Computed values

Formula	Space group	System	measured	Functional	Remark	Result
W2Re2S7Te	Pm	-	-	rVV10	-	wavenumber of the lowest-lying optical phonon at the Brillouin zone centre (negative if imaginary) 22.35 cm^-1
Rb4CuAgP2	C2/m	C2/m order with 100% unlike pairs	-	DFT-PBEsol	-	cell volume per atom 29.2 Å³/atom
LiMgSeH	R-3m	-	-	DFT-PBEsol	-	hole conductivity effective mass (directional harmonic mean) 0.679 m_e
BeZnTe2	Pm	Pm ordering, 58% unlike pairs	-	MACE-MPA-0 (machine-learned potential)	-	bulk modulus B0 54 GPa
Mo4Al2CN	P-31m	-	-	PET-OMat-S (machine-learned potential)	-	bulk modulus B0 209 GPa
C6H18Cr2N12	R-3	-1.6% uniaxial strain along [1-100]	-	hybrid DFT (HSE06)	doubtful	hole conductivity effective mass (directional harmonic mean) 5.900 m_e
RhNi4Al5	P3m1	at 2 GPa	-	AM05	-	DOS near EF (about ±0.2 eV) 0.585 states/eV per atom
MgZnO2	Cm	-	Mg0.5Zn0.5O (alloy): band gap 4.5 eV (film)	DFT-PBEsol	-	computed electronic band gap 1.69 eV
Pb6SiGeO2	P4/mmm	-	-	DFT-PBEsol	-	mass per unit volume 9.562 g/cm³; mean nearest-neighbour distance 2.665 angstrom; a 4.924 angstrom; unit-cell parameter c 9.857 angstrom; average of the 2 shortest interatomic distances from the Pb site 2.463 angstrom
Ca2SiS4	P21/m	-	-	optB88-vdW	-	formation enthalpy -1.80 eV atom⁻¹
IrTi7	Fmmm	-	-	vdW-DF	doubtful: it includes the strain energy of another functional's geometry	energy per atom referenced to the Fm-3m structure -36.63 meV per atom
TaCo2Al	Fm-3m	+2% biaxial strain parallel to (110), zero out-of-plane strain	unstrained TaCo2Al (Fm-3m): saturation moment per atom 0.375 μB	DFT (r2SCAN)	-	net magnetic moment μ 0.50 μB per atom